First-principles data

## Nb2Ni5 in Ibam
DFT-LDA results
spin-fluctuation repulsion parameter μₛ: 0.23

## 1T-HfTe2 in P-3m1
r²SCAN+D4, with independent particles results
extinction coefficient k of the film at 193 nm: 1.93
index of refraction of the film at 193 nm: 1.86

## Ti2Ta2C3 in C2/m
r²SCAN results
V/N: 12.0 A^3/atom

## YAgSb2 in P4/nmm
r²SCAN results
E_f: -0.70 eV atom⁻¹

## Mg3NiO4 in Pm-3m
r²SCAN+U results
V/N: 9.3 A^3/atom

## LaCrAsO6 in Cc
r²SCAN+U results
remark: without scattering by spins
BTE-calculated LTC along the a axis at 300 K using r2SCAN+U: 5.00 W m⁻¹ K⁻¹
b-axis κ_L at 300 K from the phonon BTE with r2SCAN+U: 4.40 W m⁻¹ K⁻¹
lattice thermal conductivity along the c axis at 300 K (BTE, r2SCAN+U): 3.20 W m⁻¹ K⁻¹
lattice thermal conductivity along the most conductive direction at 300 K (BTE, r2SCAN+U): 5.00 W m⁻¹ K⁻¹
directionally averaged isotopically pure lattice thermal conductivity κ_lat at 300 K from the Boltzmann transport equation with r²SCAN+U: 4.20 W m⁻¹ K⁻¹

## ordoñezite (zinc antimonate)
HSE results
theoretical band gap E_g: 2.72 eV
experiment: band gap 3.38 eV (tri-rutile, single crystal, optical absorption)

## CuZn2AlTe4 in I-42m
AMSET without the carriers' screening of phonons (r²SCAN's bands fitted to HSE06's, with spin-orbit coupling) results
Seebeck coefficient calculated with AMSET at 600 K and an electron concentration of 10¹⁹ cm⁻³: -228 μV K⁻¹
polar optical phonon scattering rate of electrons in the pure crystal at 600 K: 37.4 per ps
σ (AMSET, n_e = 10¹⁹ cm⁻³, T = 600 K): 208 S/cm

## Hf2VAl3 in P63/mmc
r²SCAN results
shear modulus of elasticity: 97 GPa
Young modulus: 232 GPa

## KAuSn in C2/m
r²SCAN results
volumetric mass density: 6.47 g/cc
formation energy with respect to competing phases: 20 meV/atom
cohesive energy: 2.85 eV atom⁻¹
density of states at the Fermi energy: 0.34 per eV per atom

## Ni7InAs2 in I4/mmm
r²SCAN+rVV10 results
shear modulus of elasticity: 54 GPa
Young modulus: 148 GPa

## SrIn2P2 in P63/mmc, (20-21) facet
r²SCAN results
remark: may be polar
surface energy σ: 0.81 J/m^2

## Ti4Ge3Si in P21/m
r²SCAN results
V/N: 15.6 A^3/atom

## Ca3HgO4 in Pmmn
r²SCAN's bands fitted to HSE06's (with spin-orbit coupling) results
energy gap E_g of the band structure used, at the HSE06+SOC level: 1.75 eV

## Cr3Si-type triniobium aluminide
r²SCAN results
red-green coordinate a* minus yellow-blue coordinate b*: -3.1

## Sc4ZrN5 in I4/m, spin-orbit: if heavy
r²SCAN with the coupling to phonons results
Sommerfeld coefficient γ (r2SCAN, SOC-corrected where applicable): 4.18 mJ/(mol K²)